{"formula": "orthorhombic O6Si2Zr", "sg": "C222", "xc": "PBE0", "calculated minimum vertical band gap [eV]": 7.708}
{"formula": "Hf4TiB5", "sg": "Immm", "xc": "PET-OMat-S (machine-learned potential)", "ΔEf [eV per atom]": -0.4}
{"formula": "Ga6SbAs5", "sg": "P3m1", "xc": "SevenNet-l3i5 (machine-learned potential)", "V/N [Å3/atom]": 25}
{"formula": "hexagonal GeSn", "sg": "P6_3mc", "case": "-2.4% strain applied along the [0001] axis", "xc": "DFT-LDA", "N(E) within ~0.2 eV of EF [states/eV per atom]": 0.030, "ΔE vs. the undeformed cell [meV per atom]": 6.090, "uniaxial stress σ (positive in tension) [GPa]": -3.012}
{"formula": "trigonal GaInO6Sc2", "sg": "P-3m1", "xc": "DFT (PBE)", "cell parameter a [Å]": 3.393, "unit-cell edge length c [Å]": 12.56, "D_calc [g/cm³]": 4.910, "avg. NN distance rNN [Å]": 2.081}
{"formula": "wurtzite GaP", "sg": "P63mc", "xc": "GW (G0W0@LDA)", "calculated minimum vertical band gap [eV]": 2.089, "experiment": "GaP (wurtzite, P63mc): band gap 2.13 eV (nanostructure, 4 K)"}
{"formula": "rhombohedral Ba2BiO6Ta", "xc": "DFT (PBEsol)", "V/N [Å3/atom]": 16}
{"formula": "BiSb3SeTe5", "sg": "Cm", "xc": "SevenNet-0+D3(BJ) (machine-learned potential)", "min. optical phonon freq. at Γ (imag. as negative) [cm-1]": 27.55}
{"formula": "trigonal GeMg4O8Si", "sg": "P3m1", "case": "+1.6% strain applied along the [0001] axis", "xc": "WC", "hole effective mass (harmonic mean over directions) [m₀]": 3.997}
{"formula": "alpha2-GaTi3", "case": "+1.5% strain applied along the [11-20] axis", "xc": "r2SCAN meta-GGA", "cell parameter a [Å]": 5.675, "unit-cell edge length c [Å]": 4.607, "D_calc [g/cm³]": 5.454, "avg. NN distance rNN [Å]": 2.784, "shortest center-to-vertex distance in the Ti coordination polyhedron [Å]": 2.778, "longest Ti–X distance (X = first-shell neighbor) [Å]": 2.987, "experiment": "unstrained GaTi3 (Ni3Sn type, P63/mmc): a = 5.75 Å"}
{"formula": "orthorhombic MnRu3", "sg": "Cmmm", "xc": "r2SCAN meta-GGA", "remark": "doubtful: it includes the strain energy of another functional's geometry", "ΔEf [eV per atom]": 0.3}
{"formula": "trigonal GaN3Sc2", "sg": "P-3m1", "case": "biaxial ε∥ = -1%, (0001) plane", "xc": "DFT (PBEsol)", "cell parameter a [Å]": 3.093, "unit-cell edge length c [Å]": 7.527, "D_calc [g/cm³]": 5.370, "avg. NN distance rNN [Å]": 2.171, "shortest center-to-vertex distance in the N coordination polyhedron [Å]": 2.143, "longest N–X distance (X = first-shell neighbor) [Å]": 2.212}
{"formula": "tetragonal Al3CuLa", "sg": "I4mm", "xc": "DFT (PBE)", "c-axis resistivity–mean free path product [10⁻¹⁶ Ω m²]": 24.93}
{"formula": "orthorhombic CdHgSeTe", "sg": "Pmm2", "xc": "PBE+D3(BJ)", "V/N [Å3/atom]": 32}
{"formula": "tetragonal Br3Cl3Cs2Pb2", "sg": "P-4m2", "case": "4 GPa", "xc": "r2SCAN meta-GGA", "V/N [Å3/atom]": 34}
{"formula": "orthorhombic HfO8Zr3", "sg": "Pmm2", "case": "biaxial ε∥ = +3%, (010) plane", "xc": "DFT (PBE)", "ΔE vs. the undeformed cell [meV per atom]": 13.03, "direction-averaged in-plane stress σip (positive for tension) [GPa]": 5.346}
{"formula": "half-Heusler BiMgNi", "sg": "F-43m", "xc": "DFT (PBEsol)", "ΔEf [eV per atom]": -0.2}
{"formula": "LaYO3", "sg": "P3m1", "case": "-1% uniaxial strain along [0001]", "xc": "DFT (PBEsol)", "V/N [Å3/atom]": 15}
{"formula": "orthorhombic Hf2O8SnTi", "sg": "Immm", "xc": "DFT (PBEsol)", "longest Hf–X distance (X = first-shell neighbor) [Å]": 2.083}
{"formula": "VRuNiSi", "sg": "I-4m2", "case": "at 16 GPa", "xc": "CHGNet 0.3.0 (machine-learned potential)", "V/N [Å3/atom]": 12}
{"formula": "trigonal selenium", "sg": "P3_121", "case": "biaxial ε∥ = +3%, (0001) plane", "xc": "r²SCAN+D3(BJ)", "V/N [Å3/atom]": 28, "experiment": "unstrained Se (P3121): volume 27.26 Å³/atom (diffraction)"}
{"formula": "La2LuAl3O9", "sg": "Cmmm", "case": "at 6 GPa", "xc": "LAK", "hole effective mass (harmonic mean over directions) [m₀]": 0.889}
{"formula": "In3Pb", "sg": "Cmmm", "xc": "r2SCAN meta-GGA", "shear sound speed (polycrystalline) [km s⁻¹]": 0.777, "θD^el [K]": 87.08}
{"formula": "orthorhombic MgTe3Zn2", "sg": "Imm2", "case": "biaxial ε∥ = +2%, (001) plane", "xc": "r2SCAN meta-GGA", "V/N [Å3/atom]": 31}